Computed values

crystal  space group  system  measured  method  remark  result
hexagonal Cd3B2Ge3C2  P-6m2, No. 187  at p = 3 GPa  -  DFT (r2SCAN)  -  ΔV/V_0 -2.958 %
TiTaAgCu2  I4mm  -  -  EAM (force field)  -  c11 192.0 GPa; c12 46.88 GPa; c13 107.8 GPa; c33 142.6 GPa; c44 64.50 GPa
orthorhombic BaI2  Pnma  -  volume = 42.18 Å³/atom (diffraction)  PET-OMAD-S+D3(BJ) (machine-learned potential)  -  mean atomic volume 38.2 Å^3/atom
cubic FeIrNi2  Fm-3m, No. 225  -  -  DFT (LDA)  doubtful: a missing or small moment may come from starting with too little spin, or none  formation energy from the elements 0.20 eV per atom
monoclinic Ge4SSe2Te  Cm, No. 8  -  -  rev-vdW-DF2  -  average electron effective mass 0.24 m₀
trigonal SnGe2Te3  P3m1, No. 156  -  -  DFT-PBE  -  calculated bandgap 0.49 eV
HfZr2NbO8  P-4m2  +1.5% biaxial strain in the (110) plane  -  DFT-PBEsol  -  lattice strain Δd/d_0 of the (110) planes -0.740 %
hexagonal Zr3Si3N8  P-6, No. 174  -  -  DFT-PBE  -  mean atomic volume 13.8 Å^3/atom
monoclinic NbTiV2O8  Pm, No. 6  -  -  WC  -  electronic density of states near the Fermi level (within about 0.4 eV) 0.389 states/eV per atom; spin polarisation in the vicinity of the Fermi level 86.00 %; largest atomic spin magnetic moment 1.374 μB
hexagonal NaAuTe  P6_3/mmc, No. 194  +1% uniaxial deformation along [0001], cell otherwise fixed  -  DFT-PBE  -  strain-induced change in total energy 0.123 meV atom⁻¹; uniaxial stress (+ tensile, − compressive) 0.243 GPa
chalcopyrite copper gallium telluride  -  -  -  optB88-vdW  -  mean atomic volume 28.9 Å^3/atom
trigonal CdGeSb2Se5  P3m1, No. 156  +0.5% equibiaxial strain in (0001)  -  rev-vdW-DF2  -  strain-induced change in total energy 0.312 meV atom⁻¹; ⟨σ_∥⟩ (tension positive) 0.440 GPa
KGaSnO4  P63  -  -  DFT-PBEsol  -  average electron effective mass 0.37 m₀
Cd3ZnSe2Te2  P3m1  -  -  HSE06@PBE  -  calculated bandgap 0.92 eV
SnO  -  sheet, -1% biaxial strain in its plane  -  PET-OMAD-S (machine-learned potential)  doubtful: it relaxed to a cell whose proportions differ from the given one's by over 8%; without LO-TO splitting  highest optical phonon frequency at Γ 564 cm-1
orthorhombic NbRe3  Cmmm, No. 65  -  -  LDA+SOC  -  calculated bandgap 0.00 eV